Q: What does DFT-PBEsol give for rutile MgF2 (P42/mnm) (+2% biaxial strain in the (001) plane, other dimensions held)?
A: The calculated E_g^dir is 6.508 eV.
Experiment gives unstrained MgF2 (P42/mnm) a band gap of 12.4 eV (reflectance).

Task: estimate the DFT-r2SCAN result for Ta2V2CN3 (P-6m2) (remark: doubtful).
Answer: density of electronic states g(E) within roughly 0.2 eV on either side of the Fermi level 0.506 states/eV per atom

Q: What does DFT-r2SCAN give for YScTa2Ga4As4 (C222) (+1% uniaxial strain along [100])?
A: The density of electronic states g(E) within roughly 0.4 eV on either side of the Fermi level is 0.394 states/eV per atom.

Task: estimate the DFT (LDA) result for Cr₂Ca₂O₅ (Pbam, orthorhombic) (remark: not the ground state).
Answer: magnetization M 0.66 μB per atom

Task: estimate the DFT-r2SCAN result for ScGa₅N₆ (P3m1, trigonal).
Answer: average electron effective mass 0.20 m0

Task: estimate the DFT-HSE06 result for hexagonal gallium nitride.
Answer: calculated E_g^dir 2.978 eV
As measured, it has a band gap of 3.5 eV (wurtzite).

Q: What does DFT-HSE06 give for B₂S₂Te (I4₁md, tetragonal) (uniaxial strain ε = -2.4% along [110])?
A: The calculated bandgap energy is 2.59 eV.

Task: estimate the DFT-PBEsol result for PbCdSe₂ (P4̄m2, tetragonal) (remark: without LO-TO splitting).
Answer: highest phonon wavenumber at q = 0 (without LO–TO splitting) 161 1/cm

Task: estimate the SevenNet-0 (machine-learned potential) result for Hg₃Ni₄Si₃ (Pm, monoclinic) (remark: doubtful: it relaxed to a cell whose proportions differ from the given one's by over 8%).
Answer: volume per atom 16.0 Å^3/atom

Task: estimate the GFN1-xTB (tight binding) result for α-titanium.
Answer: volume per atom 18.3 Å^3/atom
Experiment gives it a volume of 17.66 Å³/atom (diffraction).

Q: What does DFT-PBE give for Co2NiAl (I4/mmm)?
A: The volume per atom is 11.4 Å^3/atom.

Q: What does PW91 give for zinc-blende ZnS (remark: doubtful: it includes the strain energy of another functional's geometry)?
A: The energy relative to the R3m (form 1) phase is -0.88 meV/atom.